Computed values

Compound	Space group	Case	Method	Formation energy per atom [eV per atom]	measured
MoCuGa$_4$	I4/mmm	-	DFT (r2SCAN)	-0.2	-
TiO2	P2/m	-	DFT (r2SCAN)	-3.3	TiO2 (rutile, P42/mnm): formation enthalpy = -945 kJ/mol (298.15 K)
CuTaO$_3$	R$\bar{3}$c	-	DFT (r2SCAN)	-2.2	-
zincblende BP	F$\bar{4}$3m	-	r2SCAN+rVV10	-0.5	formation enthalpy = -115 kJ/mol (give or take 0.024, from β-rhombohedral boron and white phosphorus, at 298 K, by fluorine combustion calorimetry)
LiOs$_2$Be$_7$Si$_2$	P3m1	-	DFT (r2SCAN)	-0.3	-
Zn$_4$TeCl$_6$	R3	-	r2SCAN+rVV10	-1.2	-
Ta3Au7Cd6	P4/mmm	no spin	r2SCAN+rVV10	-0.2	-
SbOF	P2$_1$/c	-	PBE+D3	-1.8	-
Ga2O3	Cc	-	DFT-PBEsol	-1.9	Ga2O3 (C2/m): formation enthalpy = -259.9 kcal/mol (298 K)
TlHg$_2$SbF$_6$	P$\bar{3}$1m	-	r2SCAN+rVV10	-1.9	-
La2CdTl	Fm-3m	-	DFT (r2SCAN)	-0.5	-
YCuAsI	P$\bar{3}$m1	-	DFT (r2SCAN)	-1.1	-